rock-salt cesium chloride, at 2 GPa; PET-MAD-S 1.6+D3(BJ) (machine-learned potential) (remark: without LO-TO splitting); highest-frequency Γ mode without LO–TO splitting 135 cm-1; vs experimental value: CsCl (Pm-3m): highest zone-centre phonon = 101 cm⁻¹ (film, far-infrared transmission)
germanium diselenide (GeSe2), two-dimensional structure, +1.6% biaxial strain in its plane; PET-MAD-S 1.6 (machine-learned potential) (remark: without LO-TO splitting); highest-frequency Γ mode without LO–TO splitting 296 cm-1
V-Mo-Ru compound V2MoRu (Fm-3m); PBEsol (remark: without LO-TO splitting); highest-frequency Γ mode without LO–TO splitting 250 cm-1
NiAs-type barium monoxide, +0.5% biaxial strain in the (0001) plane; PBE (remark: without LO-TO splitting); highest-frequency Γ mode without LO–TO splitting 409 cm-1; vs experimental value: unstrained BaO (Fm-3m): highest zone-centre phonon = 146 cm⁻¹ (infrared TO mode)
ordered Mg0.5Zn0.5O (R-3m), -0.75% biaxial strain in the (0001) plane; PET-OMat-S (machine-learned potential) (remark: without LO-TO splitting); highest-frequency Γ mode without LO–TO splitting 530 cm-1
PbSnC2 (P3m1); PET-MAD-S 1.6 (machine-learned potential) (remark: without LO-TO splitting); highest-frequency Γ mode without LO–TO splitting 621 cm-1
PbSi3C4 (P3m1), +1.5% uniaxial strain along [11-20], other dimensions held; MACE-MPA-0 (machine-learned potential) (remark: without LO-TO splitting); highest-frequency Γ mode without LO–TO splitting 775 cm-1
TaGeC2 (P63mc); r²SCAN (remark: without LO-TO splitting); highest-frequency Γ mode without LO–TO splitting 641 cm-1